First-principles data

compound & symmetry & theory & volume [Å³/atom] & experimental value \\
\hline
Cs$_2$KI$_3$ & #164 & DFT (PBEsol) & 51 & - \\
TaW$_6$ & #139 & r2SCAN meta-GGA & 16 & - \\
CaRu$_2$BSi$_2$ & #123 & DFT-LDA & 14 & - \\
HfZn3AlGa2 & C2/m & HSE06 hybrid DFT & 18 & - \\
Hg2Sn4TeSSe4 & Cmmm & PET-MAD-S 1.6 (machine-learned potential) & 26 & - \\
PbTiO$_3$ (lead titanate) & #11 & HSE06+D3 & 14 & PbTiO3 (P4mm): volume 12.63 Å³/atom (diffraction) \\
ordered CdSe$_{0.8}$Te$_{0.2}$ & #82 & DFT (PBEsol) & 29 & - \\
Hf8Co4Sn3Sb & Cm & r²SCAN+rVV10 & 19 & - \\
Ti$_4$Ru$_5$Sn & #123 & MACE-MPA-0 (machine-learned potential) & 15 & - \\
CaP (calcium monophosphide) & #189 & r2SCAN meta-GGA & 24 & - \\
Ti$_4$Co$_5$Cu & #123 & r2SCAN meta-GGA & 12 & - \\
Cs2NaYCl6 & Fm-3m & SevenNet-0 (machine-learned potential) & 33 & volume 30.97 Å³/atom (diffraction) \\
Nb$_2$WS$_6$ & #12 & rVV10 & 20 & - \\
BaSnO$_2$ & #59 & MS0 & 25 & - \\
Zn$_2$C$_2$P$_3$N & #9 & PET-OMAD-S (machine-learned potential) & 20 & - \\
La$_3$AlO & #221 & MACE-MPA-0 (machine-learned potential) & 25 & - \\